crystal  space group  system  method  remark  result  expt.
YNa₂SbS₄  No. 10  -  DFT-PBEsol  -  formation energy -1.30 eV per atom  -
CoIrRuNb  No. 47  -  HSEsol  -  density of states within about 0.2 eV of the Fermi level 0.457 states/eV per atom; mean Fermi velocity 6.030 10⁵ m/s; shear modulus (Hill average) 188.0 GPa; Young's modulus (Hill average) 472.8 GPa; Poisson's ratio (Hill average) 0.257; longitudinal speed of sound in a polycrystal 6.426 km/s  -
NiW  No. 63  -  DFT-PBEsol  -  volume 12.9 Å³ per atom  -
ZnSrC₂O₆  No. 148  -  DFT-PBEsol  -  lowest optical phonon at the zone centre (negative if imaginary) 79.66 cm⁻¹; mean electronic relative permittivity 3.045; long-wavelength refractive index (mean over directions) 1.745; birefringence (extraordinary less ordinary index) -0.217  -
Pd₄Se  No. 114  +1.2% uniaxial strain along [001]  PET-OMAD-S (machine-learned potential)  -  energy relative to the unstrained cell 0.566 meV/atom; uniaxial stress, positive in tension 0.954 GPa  -
La2YScO8  Cm  -  DFT-PBEsol  -  hole mass (harmonic mean over directions) 1.877 m_e; shear modulus (Hill average) 53.27 GPa; Young's modulus (Hill average) 142.2 GPa; highest zone-centre vibration of the computed cell 867.4 cm⁻¹; energy of mixing from LaYO4 and LaScO4 in the Cm structure 3.232 meV/atom; Poisson's ratio (Hill average) 0.334  -
BaAs₂P  No. 12  -  DFT-HSE06  -  theoretical band gap 0.98 eV  -
CsCl3  R-3m  -  DFT-PBEsol  -  volume 31.0 Å³ per atom  -
LiAgB2O4  I-4  -  DFT-HSE06  -  lowest optical phonon at the zone centre (negative if imaginary) 127.6 cm⁻¹  -
Al₄Ga₂Sr  No. 65  -  DFT-PBEsol  -  formation energy -0.23 eV per atom  -
LiZnPO₄ (lithium zinc orthophosphate)  No. 82  -  DFT-r2SCAN  -  volume 11.8 Å³ per atom  LiZnPO4 (Cc): volume 11.97 Å³/atom (diffraction)
Nb₃BeTa₂  No. 166  -  DFT-PBEsol  -  elastic constant C33 258.8 GPa; elastic constant C44 45.75 GPa; Poisson's ratio (Hill average) 0.366; longitudinal speed of sound in a polycrystal 4.813 km/s; transverse speed of sound in a polycrystal 2.213 km/s; elastic Debye temperature 291.6 K  -
RuTaNbC  No. 187  -  DFT-r2SCAN  doubtful  phonon-limited resistivity at 300 K 58.5 μΩ cm  -
Cd₂SeTe  No. 129  -  WC  -  density of states within about 0.2 eV of the Fermi level 0.329 states/eV per atom  -
Hg₂MgS₃  No. 9  +3.6% uniaxial strain along [010]  DFT-PBEsol  -  energy relative to the unstrained cell 4.495 meV/atom; uniaxial stress, positive in tension 1.666 GPa  -
Al₂Ga₅As₄Sb₃  No. 160  -  SevenNet-0 (machine-learned potential)  -  volume 26.3 Å³ per atom  -